First-principles data

| crystal | space group | case | functional | remark | result | expt. |
|---|---|---|---|---|---|---|
| hexagonal Ta2Nb2MoP5 | P-6m2 | ordered P-6m2 structure with 0% unlike-atom pairs | PBEsol | - | average volume per atom 15.3 Å^3/atom | - |
| orthorhombic Pt5Ga3 | Pbam | -1% axial strain in the [001] direction | PBEsol | - | average volume per atom 14.7 Å^3/atom | unstrained Pt5Ga3 (Cmmm): volume = 14.74 Å³/atom (diffraction) |
| Te | P21 | - | PBEsol+D3 | doubtful: it includes the strain energy of another functional's geometry | ΔE relative to P41 29.52 meV atom⁻¹ | - |
| tetragonal Cs4CrS4 | I-42m | - | MS2 | - | calculated bandgap energy 1.63 eV | - |